1. Mg2Cd2Zn3S7 [R3m]: SevenNet-0+D3(BJ) (machine-learned potential) formation enthalpy -0.97 eV atom⁻¹
2. tetragonal Ru2PtAgAl [I4mm], +4.5% uniaxial strain parallel to [110]: MS2 density of electronic states g(E) within roughly 0.2 eV on either side of the Fermi level 1.000 states/eV per atom, tension-positive uniaxial stress 8.232 GPa
3. Ti<sub>3</sub>MoSi<sub>4</sub> [Pmmm, no. 47]: DFT (LDA) density of electronic states g(E) within roughly 0.2 eV on either side of the Fermi level 0.595 states/eV per atom
4. BaAg<sub>2</sub>SnSe<sub>4</sub> [I222, no. 23]: DFT-r2SCAN calculated direct band gap 0.657 eV
5. Cs3CoBr5 [I4/mcm], +1% biaxial strain in the (001) plane: DFT-PBE atomic volume 42.0 A^3/atom [measured: unstrained Cs3CoBr5 (I4/mcm): volume = 37.39 Å³/atom (diffraction)]
6. MnCoB2 [P21/m]: DFT-PBE atomic volume 8.0 A^3/atom
7. Ga<sub>3</sub>AlP<sub>3</sub>As [Cm, no. 8], biaxial ε<sub>∥</sub> = -1.5%, (001) plane: DFT-PBE directional harmonic mean hole mass ⟨1/m<sub>h</sub>*⟩⁻¹ 0.214 m₀, E<sub>strained</sub> − E<sub>unstrained</sub> 4.663 meV atom⁻¹, average in-plane stress (tensile positive) -2.264 GPa
8. KLaTi<sub>2</sub>O<sub>6</sub> [Fm-3m, no. 225]: PET-OMAD-S (machine-learned potential) atomic volume 11.8 A^3/atom
9. TaW2Mo [P2/m], -1% uniaxial strain along [010]: DFT-PBE density of electronic states g(E) within roughly 0.2 eV on either side of the Fermi level 0.381 states/eV per atom, mean magnitude of the group velocity on the Fermi surface 7.493 10⁵ m/s, E<sub>strained</sub> − E<sub>unstrained</sub> 1.503 meV atom⁻¹, tension-positive uniaxial stress -2.989 GPa
10. wurtzite gallium arsenide [P6<sub>3</sub>mc, no. 186]: GFN1-xTB (tight binding) (remark: without LO-TO splitting) highest-frequency Γ mode without LO–TO splitting 216 cm⁻¹ [measured: GaAs (P63mc): highest zone-centre phonon = 267 cm⁻¹ (nanostructure, Raman scattering at room temperature)]
11. Zn<sub>2</sub>HfSnN<sub>4</sub> [Pc, no. 7], uniaxial strain ∥ [010]: +0.75%: DFT-PBE atomic volume 13.9 A^3/atom
12. Sr<sub>2</sub>ZrTiO<sub>6</sub> [P4mm, no. 99]: SevenNet-l3i5 (machine-learned potential) formation enthalpy -3.17 eV atom⁻¹
13. Ga<sub>2</sub>SeS, two-dimensional (2D) nanosheet: PBE0@PBE calculated band gap 3.89 eV
14. RuCuGa [I4mm, no. 107]: PET-OMAD-S (machine-learned potential) Hill shear modulus 46.50 GPa, isotropic Young's modulus in the Voigt–Reuss–Hill (VRH) scheme 128.6 GPa, C<sub>11</sub> 196.0 GPa, C<sub>12</sub> 175.3 GPa, C<sub>13</sub> 168.4 GPa, C<sub>33</sub> 231.6 GPa
15. C54 TiSi2 [Fddd], at 4 GPa: DFT-PBEsol length of lattice vector a 4.716 Å, cell parameter along the b axis 8.089 Å, unit-cell edge length c 8.454 Å, ρ<sub>calc</sub> 4.285 g/cm³, average nearest-neighbor distance 2.506 Å, shortest Si nearest-neighbour distance 2.500 Å [measured: TiSi2 (Fddd): a = 4.8, b = 8.268, c = 8.552 Å (diffraction, on the paper's own axes); TiSi2 (orthorhombic, Fddd) at ambient pressure: density = 3.9 g/cm³]
16. MgZnCl<sub>4</sub> [C2/m, no. 12], biaxial ε<sub>∥</sub> = -0.8%, (100) plane: r2SCAN+D4 (remark: doubtful) directional harmonic mean hole mass ⟨1/m<sub>h</sub>*⟩⁻¹ 1.326 m₀